{"compound": "CoMo", "space_group": "R-3m", "method": "PBE", "remark": "not the ground state", "cell volume per atom [Å³ per atom]": 13}
{"compound": "SiGe", "space_group": "R-3m", "method": "MACE-MPA-0 (machine-learned potential)", "cell volume per atom [Å³ per atom]": 22}
{"compound": "PdCuSn2", "space_group": "Pnnm", "method": "MACE-MPA-0 (machine-learned potential)", "cell volume per atom [Å³ per atom]": 20}
{"compound": "MoTi4N5", "space_group": "C2/m", "system": "(001) biaxial strain, ε = -2%", "method": "GFN1-xTB (tight binding)", "cell volume per atom [Å³ per atom]": 9}
{"compound": "CdSnSe2", "space_group": "R-3m", "method": "PET-MAD-S 1.6 (machine-learned potential)", "cell volume per atom [Å³ per atom]": 25}
{"compound": "ZnMgO2", "space_group": "Pm", "system": "(010) biaxial strain, ε = +2%", "method": "rigid-ion Morse (force field)", "cell volume per atom [Å³ per atom]": 12}
{"compound": "BiBa4AsSb2O12", "space_group": "I4/mmm", "system": "uniaxial strain ε = -1% along [001]", "method": "PBEsol", "cell volume per atom [Å³ per atom]": 15}
{"compound": "omega-phase Ti", "system": "pressurized to 6 GPa", "method": "vdW-DF", "cell volume per atom [Å³ per atom]": 17, "expt.": "Ti (P63/mmc) at ambient pressure: volume 17.66 Å³/atom (diffraction)"}